DFT results

In4MgCaO8 [No. 6] by DFT (r2SCAN) (remark: doubtful: two programs disagree under PBEsol) => c lattice constant 7.132 Å, avg. distance from Ca to its 5 NNs 2.350 Å
V2Se5 [No. 15] by PBEsol+DMFT => largest long-lived d-shell local moment in the paramagnetic state 1.069 Bohr magnetons, maximum instantaneous local moment of a d shell 2.091 Bohr magnetons, m*/m_band 2.217
MgCdZnS3 [R3m], -2% uniaxial strain along [11-20] by hybrid DFT (HSE06) => calculated lowest direct bandgap 2.822 eV
ordered W0.25Mo0.75SeTe [No. 156], +1.12% shear, axes [1-100] and [11-20] by r²SCAN+D3(BJ) (remark: without LO-TO splitting) => ω_max(Γ) 344 1/cm
WVNbTi [No. 216], under biaxial strain of -1.5% in the (001) plane by PET-OMAD-S (machine-learned potential) => elastic strain energy 3.888 meV per atom, half-trace of the in-plane stress tensor (compression negative) -2.772 GPa
TlTbSe2 [No. 166] by DFT (r2SCAN) => volume 29.4 Å³/atom
Ag3CuCs4Po4 [No. 121] by PBEsol0 => calculated VBM–CBM gap 1.53 eV
AlRu3Ti2 [No. 123] by DFT (r2SCAN) => ρλ along the c-axis 10.06 10⁻¹⁶ Ω m²
Ba2MgSbO6 [Fm-3m] by SevenNet-0 (machine-learned potential) (remark: without LO-TO splitting) => ω_max(Γ) 631 1/cm
In3Ag2Ir [No. 10] by HSE12s => calculated VBM–CBM gap 0.00 eV
LaNaSeS [No. 12] by DFT (PBEsol) (remark: doubtful) => average electron effective mass 0.60 m0
InTa3 [No. 223] by hybrid DFT (HSE06) => volume 18.6 Å³/atom
Sn2VS3Se3 [No. 146], +2.4% (0001) biaxial strain, out-of-plane dimension fixed by r²SCAN+D3(BJ) => average nearest-neighbour interatomic distance 2.490 Å, d_min(Se–first shell) 2.664 Å, longest Se bond length in the first coordination shell 2.675 Å
AlBN2 [No. 160], pressure: 20 GPa by DFT (r2SCAN) => a-axis length 2.779 Å, c lattice constant 27.40 Å, ρ 3.579 g/cm³, average nearest-neighbour interatomic distance 1.623 Å, d_min(N–first shell) 1.497 Å, longest N bond length in the first coordination shell 1.834 Å
Al2La3 [No. 71], with the lattice vectors of La3In2 by DFT (r2SCAN) (remark: without LO-TO splitting) => ω_max(Γ) 260 1/cm
layered hexagonal MoMgN2, uniaxial strain ε = -1% along [0001] by DFT (r2SCAN) => wavenumber of the lowest-lying optical phonon at the Brillouin zone centre (negative if imaginary) 128.0 1/cm, average lattice thermal conductivity at 300 K 56.72 W/mK, κL (⊥ c, 300 K) 68.37 W/mK, κL,c(300 K) 33.40 W/mK, average κL at 300 K (isotopically pure) 70.09 W/mK
In3Li [No. 139] by HISS (remark: without LO-TO splitting) => ω_max(Γ) 239 1/cm
As2Se3 [No. 164] by rev-vdW-DF2 => volume 23.8 Å³/atom [experiment: As2Se3 (P21/c): volume = 25.62 Å³/atom (diffraction)]
BiSbTe2Br2 [No. 6] by MACE-MPA-0+D3(BJ) (machine-learned potential) => E_form -0.55 eV/atom
Zn5Cd2Te7 [No. 160] by hybrid DFT (HSE06) => calculated lowest direct bandgap 1.789 eV
AlN [No. 160], uniaxial strain ε = -0.8% along [0001] by DFT (r2SCAN) => elastic strain energy 0.931 meV per atom, longitudinal stress in uniaxial tension (+) or compression (−) -3.358 GPa
ordered Mg0.5Zn0.5S [No. 26] by AM05 => calculated lowest direct bandgap 2.713 eV
Ti4TaRh3 [P4/mmm], on the lattice of Ti4TaCu3 by DFT (PBEsol) => calculated VBM–CBM gap 0.00 eV
AlCuIrMg [No. 216] by DFT (PBEsol) => volume 13.8 Å³/atom
SrCsSb2As2 [No. 6] by hybrid DFT (HSE06) => calculated VBM–CBM gap 0.00 eV
Pb4CaS5 [No. 71] by DFT (r2SCAN) => volume 26.0 Å³/atom
Zn4BeS3Te2 [No. 160], under biaxial strain of -1% in the (10-10) plane by hybrid DFT (HSE06) (remark: without LO-TO splitting) => ω_max(Γ) 528 1/cm
IrAgNiCo [No. 25], uniaxial strain ε = -0.5% along [010] by hybrid DFT (HSE06) => calculated VBM–CBM gap 0.00 eV
ordered Cs0.25K0.75Cl [No. 65] by DFT (r2SCAN) => wavenumber of the lowest-lying optical phonon at the Brillouin zone centre (negative if imaginary) 45.09 1/cm
SnGeHfO6 [No. 149] by hybrid DFT (HSE06) => wavenumber of the lowest-lying optical phonon at the Brillouin zone centre (negative if imaginary) 81.42 1/cm
KAgB2O4 [Cm] by MACE-MPA-0 (machine-learned potential) => volume 16.2 Å³/atom
Ag2IrMg6 [No. 164] by hybrid DFT (HSE06) => electronic DOS in a window of about ±0.2 eV centered on the Fermi energy 0.326 states/eV per atom